HSE06 gives cubic Laves phase CaAl₂ an average volume per atom of 21.5 Å³ per atom. As measured, it has a volume of 21.49 Å³/atom (diffraction).

SCAN gives Tl₄CdI₆ (P4/mnc) an average volume per atom of 38.0 Å³ per atom. As measured, Tl4CdI6 (P4/mnc) has a volume of 37.16 Å³/atom (293 K, diffraction).

PBEsol with ACBN0's U's gives LiSrBO₃ (P2₁/c) (geometry optimized with r2SCAN) a theoretical E_gap of 7.09 eV. When LiSrBO3 (P21/c) is measured, the optical gap is 5.81 eV (powder, sol-gel phosphor host, Gd-doped samples studied, diffuse reflectance).

HSEsol predicts that cubic zinc sulphide has an electronic part of the relative permittivity (εel) of 5.25. Experiment gives ZnS (F-43m) an electronic permittivity of 5.1 (zinc blende).

r2SCAN0 predicts that stannite copper cadmium tin selenide has a theoretical E_gap of 1.58 eV. As measured, it has a band gap of 0.89 eV (tetragonal).

HSE06 predicts that Cs2CO3 (P21/c) has a theoretical min. direct gap of 4.88 eV.

AM05 predicts that CePt (Cmcm) has an enthalpy of formation of -0.94 eV per atom. When it is measured, the formation enthalpy is -207.6 kJ/mol, or -1.076 eV/atom (298 K, high temperature calorimetry).

PBE+U predicts that La₄FeSb₂Se₁₀ (Pbcm) has a lattice parameter along the a axis of 15.720 angstrom, a lattice parameter b of 8.010 angstrom and a lattice parameter c of 13.992 angstrom. Experiment gives it a = 15.596, b = 7.869, c = 13.96 Å (293 K, diffraction, on the paper's own axes).

r2SCAN+D4 predicts that monazite-type strontium chromate has an enthalpy of formation of -2.59 eV per atom. Experimentally, it has a formation enthalpy of -1435 kJ/mol (monoclinic).

HSE06, corrected for spin-orbit coupling predicts that Ga2SnGeS6 (Fdd2) has a theoretical E_gap of 2.08 eV.

SCAN gives L12 YPt3 (Pm-3m) an average volume per atom of 16.8 Å³ per atom. As measured, YPt3 (Pm-3m) has a volume of 16.93 Å³/atom (diffraction).

rVV10 gives LuAg₂ (I4/mmm) an average volume per atom of 20.9 Å³ per atom.

r²SCAN predicts that rock-salt VN (Fm-3m) has an average volume per atom of 8.9 Å³ per atom. When it is measured, the volume is 8.82 Å³/atom (293 K, diffraction).

r2SCAN0 predicts that cubic barium fluoride (Fm3̄m) has an enthalpy of formation of -4.28 eV per atom. Measurements on it find a formation enthalpy of -1209 kJ/mol (298 K).

r2SCANh predicts that wurtzite cadmium sulphide (P6₃mc) (based on the r²SCAN-rVV10 crystal structure) has a theoretical E_gap of 2.25 eV. Experiment gives it a band gap of 2.5 eV (298 K).

r2SCAN+D4 predicts that hcp Cd (P63/mmc) has a vL of 3.14 km/s, a transverse elastic wave velocity of 1.71 km/s and a Debye characteristic temperature of 194 K. As measured, it has a longitudinal speed of sound of 2780 m/s (293 K), a transverse speed of sound of 1.5 km/s (polycrystal, 293 K) and a Debye temperature of 209 K (A3).

r2SCAN+rVV10 predicts that B2 ScRu (Pm-3m) has a crystal cohesive energy of 6.00 eV per atom.

HSE06+D3 predicts that FeSb₂O₄ (P4₂/mbc) (remark: D3 may have made this false) has a Fe spin moment of 3.46 μB. Experimentally, FeSb2O4 (P42/mbc) has an ordered moment of 3.8 μB (for Fe, 4.2 K).

r2SCAN with independent particles and r2SCAN's gap predicts that zinc-blende CuCl (F-43m) (on the r2SCAN structure) (remark: at long wavelengths) has an index of refraction of 2.17 and an optical birefringence of 0.000. In experiments on it, the refractive index is 1.91 (at 3390 nm).

PET-OMat (a learned potential that was trained on PBE), at its own relaxed structure and not DFT's predicts that L12 CrPt₃ has an enthalpy of formation of -0.26 eV per atom.

HSE06+D3 gives rock-salt strontium selenide (Fm3̄m) a C33 of 121 GPa, a C44 of 22.5 GPa and a C66 of 22.5 GPa.

PBE+D3 predicts that C15 ZrCr₂ has a magnetic moment of 0.00 Bohr magnetons per atom.

HSE06 predicts that CsCl-type HfRh has an average volume per atom of 17.3 Å³ per atom. In the lab, it shows a volume of 16.80 Å³/atom (diffraction).

revPBE+D3 gives CoPt₃ (Pm3̄m) a compression modulus of 266 GPa.

BEEF-vdW gives titanium(III) oxychloride (Pmmn) an average volume per atom of 18.1 Å³ per atom. In the lab, it shows a volume of 17.14 Å³/atom (diffraction).

PBE0 predicts that alpha-iron(III) oxide (R3̄c) has a theoretical E_gap of 4.18 eV. In experiments on Fe2O3 (R-3c), the band gap is 2.2 eV (α, pure).

r²SCAN predicts that ordered scheelite-type bismuth iron molybdate has a Fe spin moment of 3.74 μB.

OFR2 predicts that Fe₇C₃ (Pnma) has a lattice parameter along the a axis of 4.495 angstrom, a lattice parameter b of 6.803 angstrom and a lattice parameter c of 11.662 angstrom. In the lab, Fe7C3 (Pnma) shows a = 4.537, b = 6.892, c = 11.913 Å (diffraction, on the paper's own axes).

r²SCAN predicts that RhGa₃ (P4₂/mnm) has a lattice parameter along the a axis of 6.487 angstrom and a lattice parameter c of 6.588 angstrom. Experiment gives it a = 6.481, c = 6.527 Å (powder XRD).

r2SCANh predicts that zirconium triiodide (Pmmn) has an enthalpy of formation of -1.18 eV per atom. As measured, ZrI3 (phase not stated) has a formation enthalpy of -397.48 kJ/mol (298 K).

revPBE+D3 predicts that tetragonal yttrium lithium fluoride has a vL of 5.59 km/s, a transverse elastic wave velocity of 2.87 km/s and a Debye characteristic temperature of 413 K.

PBE gives B2 ruthenium aluminide an isotropic shear modulus of 106 GPa, an aggregate Young's modulus of 271 GPa, a ν (polycrystalline) of 0.279, a C11 of 317 GPa, a C12 of 149 GPa and a C13 of 149 GPa. Measurements on it find a shear modulus of 106 GPa (polycrystal, experimental column of Table 8), a Young's modulus of 267 GPa (B2) and a Poisson's ratio of 0.28 (polycrystal, experimental column of Table 8).